With revPBE, we obtain for Ba2SmInTe5 [Cmc21] a V/N of 39 Å³/atom. Experimentally, Ba2SmInTe5 (Cmc21) has a volume of 35.76 Å³/atom (153 K, diffraction).

Calculations on orthorhombic PbHfO₃ [Pbam] with rev-vdW-DF2 yield a bulk modulus B of 134 GPa. As measured, it has a bulk modulus of 142 GPa (orthorhombic perovskite).

With HSE06+D3, we obtain for CaTe₂O₅ [P2₁/c] a calculated direct band gap of 4.73 eV.

With HSE06 hybrid DFT, we obtain for perovskite TbMnO₃ (remark: 4f levels left out) a calculated direct band gap of 3.09 eV. Experimentally, TbMnO3 (Pnma) has a smallest direct gap of 1.7 eV (single crystal, 295 K, ellipsometry).

Calculations on rock-salt BaS [Fm-3m] with BLYP yield an εs of 16. In experiments on it, the static permittivity is 11.3.

Calculations on NaNO₂ [Imm2] with vdW-DF2, Reuss's bound, as under hydrostatic pressure yield a bulk modulus B of 28 GPa. When it is measured, the bulk modulus is 21.9 GPa (single crystal, X-ray diffraction in a diamond anvil cell).

With HSE06+D3, we obtain for perovskite KMgF₃ an enthalpy of formation of -3.5 eV per atom.

With optB86b-vdW, we obtain for CaTiSiO₅ [C2/c] a cell parameter a of 6.568 Å, a length of lattice vector b of 8.724 Å, a c lattice constant of 7.040 Å and a lattice parameter β of 113.68 °.

Calculations on Bi₃O₄Cl [C2/c] with r2SCAN meta-GGA yield a calculated band-gap energy of 3.0 eV. In experiments on Bi3O4Cl (C2/c), the optical gap is 2.79 eV (powder, indirect).

Calculations on hexagonal La2O3 [P-3m1] with MS2 yield an aggregate shear modulus of 41.6 GPa, an isotropic Young's modulus of 112 GPa, an effective isotropic Poisson ratio of 0.348, a C11 of 213 GPa, a C12 of 128 GPa and a C13 of 85.5 GPa.

With r2SCAN meta-GGA, we obtain for Ba₂InSbSe₅ [Cmc2₁] a V/N of 31 Å³/atom. Measurements on Ba2InSbSe5 (Cmc21) find a volume of 29.56 Å³/atom (153 K, diffraction).

Calculations on CsVO₃ (cesium vanadium oxide) [Pbcm] with optB88-vdW yield an enthalpy of formation of -2.6 eV per atom.

With optB86b-vdW, we obtain for cubic BaTiO₃ a V/N of 13 Å³/atom. In the lab, BaTiO3 (Pm-3m) shows a volume of 12.89 Å³/atom (diffraction).

Calculations on empressite (AgTe) (geometry optimized at the r²SCAN+rVV10 level) with PBE0 yield a calculated direct band gap of 1.43 eV. In experiments on it, the band gap is 0.73 eV (orthorhombic).

With AM05, we obtain for pyrite-type RhSe₂ a magnetic moment per atom of 0.0 μB per atom.

With r2SCAN0, we obtain for Ba₂Cu₃O₄Cl₂ [I4/mmm] a μ_spin(Cu) of 0.76 μB. Experimentally, it has an ordered moment of 0.61 μB (for Cu, the larger of two copper sites' nearly equal moments, at 5 K, by neutron diffraction, on a powder).